Calculated properties

MgCdZnSe3 (P63mc), at 3 gigapascals | HSE06 hybrid DFT | calculated minimum direct band gap: 2.271 eV | median energy of optical transitions: 6.898 eV
C4H10Cl2N10Zn (C2/c) | r2SCAN+D3(BJ) | calculated minimum direct band gap: 4.717 eV
CdZrSi2O7 (C2) | DD-r2SCANH | calculated minimum direct band gap: 7.000 eV
C6NH6Br3 (P21/m), -3% biaxial strain in the (001) plane, other dimensions held | HSE06@PBE | calculated minimum direct band gap: 4.407 eV
C6Br4O6Ru2 (C2/m), at 2 gigapascals | r2SCAN+D3(BJ) | calculated minimum direct band gap: 2.569 eV
S8O (Pca21), at 4 GPa | HSE06+D3(BJ) | calculated minimum direct band gap: 3.067 eV
Li2SiO3 (Cmc21) | HSE06@PBE | calculated minimum direct band gap: 7.408 eV
BiS2 (C2/m), -0.8% strain applied along the [001] axis | HSE06+D3(BJ) | calculated minimum direct band gap: 1.916 eV
Zn3SbI3 (Pm) | HSE06 hybrid DFT | calculated minimum direct band gap: 1.848 eV
Hf3PtSe8 (P-3m1), -4.5% biaxial strain in the (0001) plane, other dimensions held | HSE06+D3(BJ) | calculated minimum direct band gap: 1.708 eV
AlSiSb (P3m1) | DFT (PBEsol) (remark: doubtful: the gap is so narrow that the bands may be crossed or inverted) | calculated minimum direct band gap: 0.037 eV
Mg4SnSiO8 (P3m1), -1% strain applied along the [1-100] axis | HSE03 | calculated minimum direct band gap: 4.517 eV
C2H6Hg2O6S2 (C2/c), at 6 gigapascals | RS-DDH | calculated minimum direct band gap: 5.266 eV
InTlF6 (R-3) | N12-SX | calculated minimum direct band gap: 4.445 eV
CN6O (Pnma), under biaxial strain of +2.25% in the (001) plane, other dimensions fixed | HSE06+D3(BJ) | calculated minimum direct band gap: 4.945 eV
Cd3STe2 (Imm2) | HSE06 hybrid DFT | calculated minimum direct band gap: 1.406 eV
MgCd5S6 (C222) | RS-DDH | calculated minimum direct band gap: 2.676 eV
SiS2 (P42/nmc), in the GeS2 lattice | HSE06+D3(BJ) | calculated minimum direct band gap: 2.828 eV
C4H6As10 (P21/c), at 1 gigapascals | SG4 (remark: doubtful: the gap is so narrow that the bands may be crossed or inverted) | calculated minimum direct band gap: 0.127 eV
SnSe2 (R-3m) | r2SCAN+D3(BJ) | calculated minimum direct band gap: 0.820 eV; vs expt.: SnSe2 (CdI2 type (C6), P-3m1): smallest direct gap 1.62 eV (direct transition, optical absorption)
KCaSbCl6 (P312) | DFT (PBEsol) | calculated minimum direct band gap: 3.482 eV
SiBiTe3 (R-3) | B1WC | calculated minimum direct band gap: 1.443 eV; vs expt.: band gap 0.25 eV (infrared absorption edge)
ordered Cd0.5Zn0.5O (I41/amd) | r2SCAN meta-GGA | calculated minimum direct band gap: 1.729 eV
C2H6N4Se2 (P21/c), at 1.5 GPa | HSE06+D3 | calculated minimum direct band gap: 2.039 eV